Simulation summary

PET-MAD-S 1.6 (machine-learned potential) gives BaHfN₂ (I4̄2d) a formation energy from the elements of -1.5 eV/atom.
evGW0@r2SCAN predicts that In₃GaAlN₅ (R3m) (+3% biaxial strain in the (10-10) plane) has a calculated band gap of 0.6 eV.
PET-MAD-S 1.6 (machine-learned potential) gives MgCd₃SeTe₃ (P3m1) (-1.5% uniaxial strain along [11-20]) a V/N of 33 A^3/atom.
HISS gives InB₃Sb₄ (Cm) (remark: doubtful) a calculated band gap of 0.3 eV.
BLYP predicts that TiSi₄C₅ (I4̄) (+3.6% biaxial strain in the (001) plane, other dimensions held) has a calculated band gap of 2.1 eV.
r2SCAN+D3(BJ)-ATM predicts that WNb₃C₄ (P6̄m2) has a V/N of 11 A^3/atom.
DFT-LDA predicts that Co2Al3Si (Pn-3m) has a formation energy from the elements of -0.4 eV/atom.
r²SCAN gives BeCd₃S₄ (P4̄3m) a formation energy from the elements of -0.9 eV/atom.
HISS+SOC gives LaTeF (P63/mmc) (on the lattice of LaSeF) a calculated band gap of 1.4 eV.
r²SCAN gives Ba2Ta2O7 (Imma) a maximum first-shell Ta–neighbour separation r_max of 2.035 angstrom.
r2SCANh gives Al2PAs (P3m1) (+1.2% biaxial strain in the (0001) plane) a calculated band gap of 2.5 eV.
In experiments on BaNb2O6 (phase not stated), the density is 5.44 g/cm³. HSE predicts that BaNb₂O₆ (Pbam) has a length of lattice vector a of 6.103 angstrom, a unit cell dimension b of 10.51 angstrom, a cell length c of 3.877 angstrom, a density of 5.597 g/cm³ and a ⟨d_NN⟩ of 1.980 angstrom.
r²SCAN gives LiNb3O8 (Cm) (at 4 GPa) a lowest zone-center optical phonon frequency (negative if imaginary) of 75.22 1/cm, a mean electronic dielectric constant ε_∞ of 4.535 and a direction-averaged n(0) of 2.130.
As measured, unstrained MnCoGe (Ni2In type, P63/mmc) has a saturation moment per atom of 0.9 μB. HSE gives hexagonal MnCoGe (P63/mmc) (+2.4% biaxial strain in the (10-10) plane) a magnetization M of 1.6 Bohr magnetons per atom.
PET-OMat-S (machine-learned potential) gives HfSn₃O₈ (Pmmm) a V/N of 13 A^3/atom.
SevenNet-l3i5 (machine-learned potential) predicts that RhNiAl₂ (Pmma) has a Voigt–Reuss–Hill shear modulus of 40.78 GPa, a modulus of elasticity (Hill average) of 114.0 GPa, an energy relative to the P4/mmm phase of -21.56 meV/atom, a Poisson's ratio (Hill) of 0.397, a longitudinal sound speed in the polycrystalline material of 5.898 km/s and a v_t (polycrystal) of 2.436 km/s.
SG4 predicts that NbW4 (I4/m) has a D(E) averaged from about 0.2 eV below to about 0.2 eV above E_F of 0.387 states/eV per atom.
optB88-vdW gives BiIn₂LaTe₆ (Cm) a calculated band gap of 0.4 eV.
GGA-PBEsol predicts that Heusler TiCu₂Al (+1.6% biaxial strain in the (001) plane) has a D(E) averaged from about 0.2 eV below to about 0.2 eV above E_F of 0.429 states/eV per atom, a mean magnitude of the group velocity on the Fermi surface of 4.858 10⁵ m/s, a strain energy of 2.540 meV/atom and a mean biaxial stress (tension positive) of 2.233 GPa.
GGA-PBEsol gives Sr2CdPSb (Cmc21) a V/N of 29 A^3/atom.
GGA-PBEsol predicts that TaCoRh (C2/m) has a Debye temperature from elastic wave velocities of 374.4 K.
PET-OMat-S (machine-learned potential) predicts that Nb₂MoZn (P4/mmm) (-1.5% uniaxial strain along [110]) has a strain energy of 2.262 meV/atom and a σ_uniaxial (tensile > 0) of -2.799 GPa.
HSE gives Sc₄AsSb₂Bi (P2/m) an incompressibility of 74 GPa.
In experiments on TiAg (P4/mmm), the volume is 17.17 Å³/atom (diffraction). r²SCAN predicts that B11 TiAg (P4/nmm) has a V/N of 17 A^3/atom.
HSE predicts that KAg₂SbSe₄ (I4̄2m) has a V/N of 30 A^3/atom.
DFT-LDA gives SrOBr (C2/m) (remark: doubtful) a CBM effective mass of 1.86 m₀.
HISS+SOC predicts that CaRhSiN (P4/nmm) has a calculated band gap of 0.0 eV.
DFT-LDA predicts that ZnGa2Se4 (P-42m) (remark: doubtful: it includes the strain energy of another functional's geometry) has a formation energy from the elements of -0.6 eV/atom.
PET-OMAD-S+D3(BJ) (machine-learned potential) predicts that K2CdSnS4 (C2) (remark: without LO-TO splitting) has a highest optical phonon frequency at Γ of 357 1/cm.
r2SCAN+D3(BJ) predicts that YSF (Pnma) (-3% biaxial strain in the (001) plane) has a lowest zone-center optical phonon frequency (negative if imaginary) of 42.08 1/cm, a mean electronic dielectric constant ε_∞ of 4.295 and a direction-averaged n(0) of 2.072.
r²SCAN predicts that Be₂CuAlTe₄ (I4̄2m) (at 4.5 GPa) has a lowest zone-center optical phonon frequency (negative if imaginary) of 76.63 1/cm, a mean electronic dielectric constant ε_∞ of 7.744 and a direction-averaged n(0) of 2.783.
In experiments on unstrained VO2 (low-temperature phase, P21/c), the highest zone-centre phonon is 710 cm⁻¹ (infrared-active, E perpendicular to a_m, infrared spectroscopy). r²SCAN gives paramontroseite VO₂ (+5.4% shear strain between [001] and [100]) (remark: without LO-TO splitting) a highest optical phonon frequency at Γ of 625 1/cm.